In experiments on ZnS (P63mc), the band gap is 3.91 eV (2H, 2 K, gap at Gamma). 2H-ZnS was studied in DFT-HSE06, where its computed widest gap near the Fermi level equals 3.554 eV and its computed gap between filled and empty levels equals 3.554 eV.
Within DFT-r2SCAN, the (111) surface of vacancy-ordered double perovskite Cs2MoCl6 in Fm-3m (6.1 Å film) is found to have an ionization potential of 5.49 eV.
Zn2ZrTiO6 in C2/m was studied in PW91 (remark: doubtful: the cell and its end members may not have kept one structure), where its energy of mixing from ZnZrO3 and ZnTiO3 in the C2/m structure equals 18.86 meV/atom.
a (11-20)-oriented CuPt-type InAlP2 surface (thickness t = 4.0 Å) was studied in DFT-PBE, where its surface energy equals 0.55 J/m².
Within rev-vdW-DF2, an isolated sheet of BAs in P3m1 (2 layers thick) is found to have a mean distance to the nearest neighbour of 1.956 Å, a height between the outermost atoms of 3.748 Å and a mean spacing of the layers of 3.695 Å.
InGaAl2Sb4 in Cm was studied in PET-OMat-S (machine-learned potential), where its lowest optical phonon at the zone centre (negative if imaginary) equals 37.06 cm⁻¹.
Within DFT-PBEsol, a (001)-oriented Fe3Co2 surface in I4/mmm (thickness t = 14.1 Å) is found to have a mean distance to the nearest neighbour of 2.402 Å, a distance between the film's outermost nuclei of 12.51 Å and a shortest distance between two atoms of 2.384 Å.
Cd3HgZn2Te6 in P1 was studied in PET-MAD-S 1.6 (machine-learned potential), where its bulk modulus equals 41 GPa.
Measurements on the (110) surface of K (Im-3m) find a work function of 2.39 eV (single crystal, (110) face). The (110) surface of K in Im-3m (11.1 Å film) was studied in DFT-PBEsol (remark: doubtful: the k-mesh, or the interpolation on it, may be too coarse), where its work function equals 2.48 eV.
Within DFT (LDA), an isolated sheet of CdMnCl4 in P2/m (2 layers thick) is found to have an electron affinity of 4.87 eV.
Within r²SCAN+D3(BJ), the (110) surface of rock-salt MgS in Fm-3m (9.2 Å film) is found to have an ionization potential of 5.13 eV.
a (100)-oriented alpha-LiSiNO surface (thickness t = 7.8 Å) was studied in rev-vdW-DF2 (remark: doubtful: it includes the strain energy of another functional's geometry), where its surface energy equals 1.78 J/m².
Within GLLB-SC, SnGeSeTe in Pmc2_1 (remark: doubtful) is found to have a mean electron mass of 0.19 electron masses.
CrWMo2O12 in P1 was studied in PET-OMat-S (machine-learned potential), where its volume equals 13.7 Å³ per atom.
Within DFT-PBEsol, RbSrCl3 in Cmcm (remark: doubtful: it includes the strain energy of another functional's geometry) is found to have an energy of formation of -2.31 eV per atom.
As measured, KCu4As2 (R-3m) has a = 4.12, c = 25.956 Å (CaCu4P2 type). Within DFT-PBE, KCu4As2 in R-3m is found to have a lattice constant a of 4.141 Å and a lattice constant c of 26.14 Å.
Within DFT-r2SCAN, a (010)-oriented Cu2GeSe3 surface in Cc (thickness t = 6.0 Å) is found to have a work function of 5.31 eV.
a (010)-oriented TiPtSi surface in Pnma (thickness t = 7.6 Å) was studied in DFT-PBEsol, where its mean distance to the nearest neighbour equals 2.443 Å, its distance between the film's outermost nuclei equals 6.011 Å and its shortest distance between two atoms equals 2.338 Å.
a (001)-oriented MoSi2-type Ti2Zn surface (thickness t = 21.4 Å) was studied in DFT-r2SCAN, where its density of states within about 0.2 eV of the Fermi level equals 1.075 states/eV per atom.
An isolated sheet of Ga2TeS in R3m (1L nanosheet) was studied in rev-vdW-DF2 (remark: doubtful), where its ionization potential equals 5.66 eV.
a (110)-oriented TiMoN surface in I4_1md (thickness t = 4.4 Å) was studied in DFT-PBE, where its density of states within about 0.2 eV of the Fermi level equals 1.007 states/eV per atom.
a (100)-oriented ReGe2 surface in C2/m (thickness t = 8.0 Å) was studied in DFT-PBEsol, where its work function equals 4.74 eV.
An isolated sheet of PtS2 in P-3m1 (2 layers thick) was studied in PBE+D3(BJ), where its computed smallest direct gap equals 1.187 eV.
Within DFT-PBE, Hf5C3N2 in C2/m is found to have a density of states within about 0.4 eV of the Fermi level of 0.230 states/eV per atom.
Within PBE+D3(BJ), As_Se (next to 1 Bi and 2 Sb) in a sheet of BiSbSe2Te (1-in-8 replacement) (remark: doubtful) is found to have a net spin moment of the cell of 0.287 μB and a largest spin moment on one atom of 0.059 μB.
Experiment gives TaP (I41md) a = 3.32, c = 11.34 Å (body-centred tetragonal, non-centrosymmetric, single crystal, 300 K, x-ray diffraction) and a density of 11.15 g/cm³ (tetragonal). TaP in I4_1md was studied in DFT-PBEsol, where its lattice constant a equals 3.313 Å, its lattice constant c equals 11.30 Å, its density equals 11.35 g/cm³, its mean distance to the nearest neighbour equals 2.514 Å and its mean distance from P to its 6 nearest neighbours equals 2.519 Å.
In experiments on ZnTe (F-43m), the electron affinity is 3.5 eV (approximate value). a (10-10)-oriented hexagonal ZnTe surface in P6_3mc (thickness t = 15.1 Å) was studied in DFT-PBE, where its electron affinity equals 3.70 eV.
a (11-20)-oriented ZnGePAs surface in R3m (thickness t = 7.8 Å) was studied in DFT-PBEsol, where its ionization potential equals 5.08 eV.
Within PET-MAD-S 1.6 (machine-learned potential), a (001)-oriented SnC surface in Pnnm (thickness t = 5.3 Å) is found to have a surface energy of 0.63 J/m².
Within r²SCAN+D3(BJ), Bi_Nb (site 1 of 2) in Nb2WMoS8 in Pmm2 (with 25% bismuth) is found to have a density of states within about 0.4 eV of the Fermi level of 0.366 states/eV per atom.
When undoped SiC (3C, F-43m) is measured, the band gap is 2.2 eV (bulk). P_C in 3C-SiC (with 3.7% phosphorus) was studied in DFT-PBEsol, where its computed widest gap near the Fermi level equals 1.159 eV and its computed gap between filled and empty levels equals 0.000 eV.
Within revPBE, AuAg2 in P-3m1 is found to have a density of states within about 0.2 eV of the Fermi level of 0.276 states/eV per atom and a mean Fermi velocity of 13.06 10⁵ m/s.